First-principles data

Co5Ir3 (space group Pmm2) was studied in DFT-PBEsol (remark: doubtful), where its total magnetic moment per atom equals 0.84 μB/atom.
YMn2PbSi (space group I4mm) (on the lattice of YMn2GeSi) was studied in DFT-PBEsol, where its total magnetic moment per atom equals 0.67 μB/atom.
PdMnYGe2 (space group I-4m2) (fixed YMnNiGe2 cell) was studied in DFT (r2SCAN), where its total magnetic moment per atom equals 0.77 μB/atom.
CoRbO6I (space group P312) was studied in TM, where its total magnetic moment per atom equals 0.11 μB/atom.
Pt3MnO6 (space group Cmmm) was studied in hybrid DFT (HSE06) (remark: not the ground state), where its total magnetic moment per atom equals 0.50 μB/atom.
Within hybrid DFT (HSE06), Al4Fe2Mn (space group R-3m) is found to have a total magnetic moment per atom of 0.96 μB/atom.
Cu3Ag3Co2 (space group Amm2) ([010]–[001] shear strain: +3%) was studied in hybrid DFT (HSE06), where its total magnetic moment per atom equals 0.53 μB/atom.
Co4Si (space group I4/m) (spins ferromagnetic) was studied in hybrid DFT (HSE06), where its total magnetic moment per atom equals 1.35 μB/atom.
Within DFT-PBEsol, Ta4WCrZr2C8 (space group P-1) (ε_biax = +1.5% in the (001) plane) is found to have a total magnetic moment per atom of 0.11 μB/atom.
PdF2-type CoF2 (two-up, two-down spin sequence) was studied in r2SCAN-L, where its total magnetic moment per atom equals 0.00 μB/atom.
Fe2ZnSe4 (space group C2/m) was studied in DFT (r2SCAN) (remark: doubtful: the cell isn't fully relaxed), where its total magnetic moment per atom equals 1.10 μB/atom.
CrZr2Hf3N6 (space group P2/m) (uniaxial strain ε = +2% along [100]) was studied in DFT-PBEsol (remark: doubtful), where its total magnetic moment per atom equals 0.16 μB/atom.
Within r2SCAN+SOC, beta-Mn2V2O7 (space group C2/m) is found to have a total magnetic moment per atom of 0.91 μB/atom.
Pd3Co3Fe (space group Cm) was studied in DFT (r2SCAN), where its total magnetic moment per atom equals 1.38 μB/atom.
Co2ReSi (space group Fm-3m) was studied in PBEsol+SOC, where its total magnetic moment per atom equals 0.66 μB/atom.
Within DFT (LDA), VZr3Se8 (space group R-3m) is found to have a total magnetic moment per atom of 0.09 μB/atom.
TlMoOF2 (space group P4/mmm) (chemically ordered, P4/mmm) was studied in DFT (r2SCAN), where its total magnetic moment per atom equals 0.21 μB/atom.
NiFeTaTi (space group F-43m) was studied in r2SCAN+rVV10 (remark: doubtful), where its total magnetic moment per atom equals 0.04 μB/atom.
Within HSE03, UPTe (space group I4/mmm) is found to have a total magnetic moment per atom of 0.68 μB/atom. As measured, UPTe (I4/mmm) has a saturation moment per atom of 0.4567 μB (5 K, spontaneous moment from easy-axis magnetisation).
Within revTPSS, Co2SrBaO6 (space group P4/mmm) (initial space group P4/mmm) is found to have a total magnetic moment per atom of 0.54 μB/atom.
MoRaF6 (space group R-3m) was studied in r2SCAN+SOC, where its total magnetic moment per atom equals 0.25 μB/atom.
MnPtY (space group Pmma) was studied in PBEsol+SOC (remark: not the ground state), where its total magnetic moment per atom equals 0.53 μB/atom.
Within hybrid DFT (HSE06), Fe6MnGe (space group P-6m2) is found to have a total magnetic moment per atom of 2.68 μB/atom.
Within DFT-PBEsol, VPbF6 (space group R-3) (fixed PbMoF6 cell) is found to have a total magnetic moment per atom of 0.12 μB/atom.
Within DFT (LDA), Na2LiFeH6 (space group P-3m1) (spins 120° spiral) is found to have a total magnetic moment per atom of 0.00 μB/atom.
AgCo3Ir (space group R3m) was studied in DFT-PBEsol, where its total magnetic moment per atom equals 1.02 μB/atom.
Ce2PdRh5B2 (space group I4/mmm) was studied in DFT (r2SCAN), where its total magnetic moment per atom equals 0.10 μB/atom.
Pd3NiAu2 (space group P4/mmm) (spins alternating (110) planes) was studied in DFT (r2SCAN), where its total magnetic moment per atom equals 0.00 μB/atom.
Bi2NiMn6 (space group P-62m) was studied in DFT (r2SCAN) (remark: not the ground state; doubtful: it relaxed to a cell whose proportions differ from the given one's by over 8%), where its total magnetic moment per atom equals 2.79 μB/atom.
Within DFT (r2SCAN), Co4N (space group Pm-3m) (P = 4 GPa) is found to have a total magnetic moment per atom of 1.34 μB/atom.
TiTlSe2 (space group C2/c) was studied in DFT (r2SCAN), where its total magnetic moment per atom equals 0.25 μB/atom.
Within DFT-PBEsol, Au2VTa5 (space group P-4m2) is found to have a total magnetic moment per atom of 0.22 μB/atom.